DFT results

- ordered In0.5Ga0.5P (P3m1, No. 156), +3.6% uniaxial strain along [0001], other dimensions held: GGA-PBEsol mean distance to the nearest neighbour 2.443 Å, shortest distance from Ga to its first shell of neighbours 2.411 Å, longest distance from Ga to its first shell of neighbours 2.433 Å
- indium monoiodide (Cmcm, No. 63): r2SCAN meta-GGA volume 37.8 Å³ per atom [experiment: volume = 37.20 Å³/atom (diffraction)]
- Ta2AgAl5 (P4/mmm): PET-OMAD-S (machine-learned potential) lowest optical phonon at the zone centre (negative if imaginary) 47.19 cm⁻¹
- In2AlAs3 (P-3m1, No. 164): PET-OMAD-S (machine-learned potential) lowest optical phonon at the zone centre (negative if imaginary) 62.66 cm⁻¹